Computed values

## ordered NbAs0.5P0.5 (space group Pc, #7), +5.4% shear, axes [100] and [010]
r²SCAN+D3(BJ) results
E_strain: 13.03 meV/atom
stress in shear: 4.628 GPa

## Ga2Sb4N3As3 (space group Pmm2, #25)
HSE06 results
lowest zone-centre optic mode frequency (negative when imaginary): -349.5 cm-1

## Zn2GeO4 (space group I-42d), at 9 GPa
r²SCAN+D3(BJ)-ATM results
cell volume per atom: 11 Å³/atom
measured: Zn2GeO4 (R-3) at ambient pressure: volume 13.41 Å³/atom (diffraction)

## Sr3Ag2Zn2P4 (space group P-3m1, #164)
HSE06 results
C44: 36.29 GPa
Voigt-Reuss-Hill Poisson ratio ν_VRH: 0.234
aggregate compressional wave velocity VP: 4.854 km s⁻¹
polycrystalline shear wave velocity: 2.862 km s⁻¹
Debye characteristic temperature from elastic data: 334.8 K

## CoPtB2 (space group Amm2, #38), same cell size and shape as CoNiB2
PBEsol+SOC results
density of states within about 0.2 eV of the Fermi energy: 0.345 states/eV per atom

## ZrNbRuC (space group P63mc, #186)
r²SCAN-L results
density of states within about 0.2 eV of the Fermi energy: 0.569 states/eV per atom

## copper(III) fluoride (space group R-3c, #167), +2.4% biaxial strain parallel to (10-10)
r2SCAN results
c: 13.24 angstrom
calculated density: 4.084 g cm⁻³
mean nearest-neighbour distance: 1.855 angstrom
out-of-plane strain normal to (10-10): -1.319 %

## Sn5Te (space group C2/m)
PBEsol results
Debye characteristic temperature from elastic data: 177.0 K

## Cd3SnS3Te (space group R3m, #160)
HSE06 results
E_f: -0.6 eV atom⁻¹

## VNi5 (space group C2/m, #12), ε_[001] = +0.5%, uniaxial
optB86b-vdW results
density of states within about 0.2 eV of the Fermi energy: 1.039 states/eV per atom

## LaGe (space group P21/m)
r2SCAN results
cell volume per atom: 27 Å³/atom
measured: LaGe (Cmcm): volume 26.46 Å³/atom (diffraction)

## LaY3O4F4 (space group I4mm)
SCAN+rVV10 results
cell volume per atom: 14 Å³/atom